When Ge3N4 (phase not stated) is measured, the formation enthalpy is -15.1 kcal/mol (298 K). Calculations on phenacite-type Ge3N4 (at the r²SCAN equilibrium geometry) with RPA yield a formation enthalpy of -0.13 eV/atom. Calculations on orthorhombic LuNiC2 (Amm2, no. 38) with rVV10 yield a formation enthalpy of -0.28 eV/atom. Experiment gives BaB6 (Pm-3m) a formation enthalpy of -79.6 kcal/mol (298 K). With r2SCAN, we obtain for cubic BaB6 (Pm-3m, no. 221) a formation enthalpy of -0.50 eV/atom. Measurements on IrS2 (Pnma) find a formation enthalpy of -138 kJ/mol, or -0.4768 eV/atom. Calculations on orthorhombic IrS2 (Pnma, no. 62) with r2SCAN yield a formation enthalpy of -0.52 eV/atom. With LDA, we obtain for BaTiSi3O9 (P-6c2) a formation enthalpy of -3.29 eV/atom. Calculations on monoclinic ZnB12O14(OH)10 (P21/c, no. 14) with revTPSS yield a formation enthalpy of -1.88 eV/atom. With PBEsol, we obtain for monoclinic AsSeI (P21/c, no. 14) a formation enthalpy of -0.19 eV/atom. Experimentally, Sc5Pb3 (P63/mcm) has a formation enthalpy of -490.4 kJ/mol (high-temperature direct synthesis calorimetry). With PBE0, we obtain for hexagonal Sc5Pb3 (P63/mcm, no. 193) a formation enthalpy of -0.58 eV/atom. With vdW-DF-cx, we obtain for orthorhombic LaTe3 (Cmcm, no. 63) a formation enthalpy of -1.11 eV/atom. With optB86b-vdW, we obtain for orthorhombic CaTaO2N (Pmc21, no. 26) a formation enthalpy of -2.61 eV/atom. In the lab, MgBr2 (P-3m1) shows a formation enthalpy of -524.3 kJ/mol, or -1.811 eV/atom (hexagonal, 298 K). Calculations on trigonal MgBr2 (P-3m1, no. 164) with MS2 yield a formation enthalpy of -1.59 eV/atom. In the lab, Y2S3 (P21/m) shows a formation enthalpy of -1180 kJ/mol (298 K). Calculations on δ-Y2S3 with rVV10 yield a formation enthalpy of -2.19 eV/atom. As measured, Cu2ZnSnS4 (I-4) has a formation enthalpy of -467.6 kJ/mol. With r2SCAN, we obtain for kesterite Cu2ZnSnS4 a formation enthalpy of -0.58 eV/atom. Calculations on Tl2BiP2S7 (C2/c) with r2SCAN+rVV10 yield a formation enthalpy of -0.47 eV/atom. In experiments on As2Te3 (C2/m), the formation enthalpy is -37.7 kJ/mol, or -0.0781 eV/atom (monoclinic, 298.15 K). With vdW-DF-cx, we obtain for monoclinic As2Te3 a formation enthalpy of -0.01 eV/atom. With PBE0, we obtain for monoclinic Na2In2GeS6 (Cc, no. 9) a formation enthalpy of -0.88 eV/atom. With revPBE+D3, we obtain for L21 Ni2ZrSn a formation enthalpy of -0.58 eV/atom. With r2SCAN, corrected for spin-orbit coupling, we obtain for hexagonal Sc5Sn3 (P63/mcm, no. 193) a formation enthalpy of -0.75 eV/atom. Calculations on defect chalcopyrite CdGa2S4 (I-4) with PBE yield a formation enthalpy of -0.69 eV/atom. With BEEF-vdW, we obtain for monoclinic Ba2V2Te2O11 (P21/m, no. 11) a formation enthalpy of -2.23 eV/atom. Calculations on GdPdBi (F-43m) with revPBE yield a formation enthalpy of -0.93 eV/atom. Calculations on half-Heusler YNiSb with r2SCAN, corrected for spin-orbit coupling yield a formation enthalpy of -0.99 eV/atom. As measured, PbBr2 (Pnma) has a formation enthalpy of -277.4 kJ/mol (298 K). Calculations on cotunnite-type PbBr2 (Pnma) with PBEsol yield a formation enthalpy of -0.88 eV/atom. When MgF2 (P42/mnm) is measured, the formation enthalpy is -263.5 kcal/mol (single crystal, 298 K). With MACE-MPA-0 (a learned potential that was trained on PBE), at its own relaxed structure and not DFT's, we obtain for rutile MgF2 (P42/mnm) a formation enthalpy of -3.52 eV/atom.